DFT results

formula & symmetry & system & method & remark & result & measured \\
\hline
trigonal BiO6PbSb & P312 & neutral vacant O site (Vac_O), 27 atoms/cell & PBE0@PBE & - & calculated widest gap in the density of states around EF 2.728 eV; calculated highest occupied to lowest unoccupied eigenvalue gap 2.728 eV & - \\
monoclinic Al2As2GaP & Cm & neutral vacant Al site (Vac_Al) (next to 2 As and 2 P), 36 atoms/cell & PBEsol0 & doubtful: the moment doesn't fit the electron count, so bands are partly filled on this k-mesh & calculated widest gap in the density of states around EF 1.205 eV; calculated highest occupied to lowest unoccupied eigenvalue gap 0.000 eV; total spin magnetic moment of the cell 1.5 μB; largest atomic spin magnetic moment 0.265 μB & - \\
orthorhombic HfO4Si & Cmmm & O-site Cl (Cl_O) (next to 2 Si), doped with 6.25% chlorine & GGA-PBE & - & calculated widest gap in the density of states around EF 2.115 eV; calculated highest occupied to lowest unoccupied eigenvalue gap 0.000 eV & undoped HfO4Si (amorphous): band gap 6.0 eV \\
tetragonal In2S4Zn & I4_1/amd & Zn-site Li (Li_Zn), site fraction 1/4 & GGA-PBEsol & doubtful: the moment doesn't fit the electron count, so bands are partly filled on this k-mesh & calculated widest gap in the density of states around EF 1.412 eV; calculated highest occupied to lowest unoccupied eigenvalue gap 0.000 eV & undoped In2S4Zn (hexagonal, P63mc): band gap 2.5 eV (powder, 300 K, UV-Vis diffuse reflectance) \\
tetragonal O4SiZn2 & I-42d & - & r2SCAN+rVV10 & - & calculated widest gap in the density of states around EF 3.392 eV; calculated highest occupied to lowest unoccupied eigenvalue gap 3.392 eV & O4SiZn2 (willemite, R-3): band gap 5.4 eV \\
CsGaS2-mC16 & C2/c & neutral Cs interstitial, 32-atom cell & PBE0@PBE & - & calculated widest gap in the density of states around EF 2.268 eV; calculated highest occupied to lowest unoccupied eigenvalue gap 1.669 eV; total spin magnetic moment of the cell 1 μB; largest atomic spin magnetic moment 0.202 μB & - \\
Ge3Si3N8 & C2 & neutral N vacancy (site 4 of 4), 28-atom cell & GGA-PBE & doubtful: the moment doesn't fit the electron count, so bands are partly filled on this k-mesh & calculated widest gap in the density of states around EF 1.092 eV; calculated highest occupied to lowest unoccupied eigenvalue gap 0.000 eV & - \\
tetragonal OSZr & - & neutral vacant O site (Vac_O), 24 atoms/cell & GGA-PBEsol & - & calculated widest gap in the density of states around EF 1.050 eV; calculated highest occupied to lowest unoccupied eigenvalue gap 1.050 eV & - \\
monoclinic ordered Mg0.5Zn0.5O & C2/m & - & GGA-PBEsol & - & calculated widest gap in the density of states around EF 1.965 eV; calculated highest occupied to lowest unoccupied eigenvalue gap 1.965 eV & Mg0.5Zn0.5O (alloy): band gap 4.5 eV (film) \\
orthorhombic Al2GaInSb4 & Amm2 & - & SCAN & - & calculated widest gap in the density of states around EF 0.211 eV; calculated highest occupied to lowest unoccupied eigenvalue gap 0.211 eV & - \\
GaAl3O6 & R3 & - & GGA-PBEsol & - & calculated widest gap in the density of states around EF 4.771 eV; calculated highest occupied to lowest unoccupied eigenvalue gap 4.771 eV & GaAl3O6 (alloy, R-3c): band gap 7.88 eV (film, XPS energy-loss onset) \\
matlockite-type ClFSr & - & Sr-site Pb (Pb_Sr), site fraction 1/8 & GGA-PBE & - & calculated widest gap in the density of states around EF 5.328 eV; calculated highest occupied to lowest unoccupied eigenvalue gap 5.328 eV & - \\